Computed values

Formula, Symmetry, Functional, Remark, Result, observed
LiInRuH6, P312, SCAN, doubtful: it includes the strain energy of another functional's geometry, formation energy -0.15 eV per atom, -
L12 TaRh3, -, optB88-vdW, -, volume 14.7 Å³ per atom, volume = 14.38 Å³/atom (diffraction)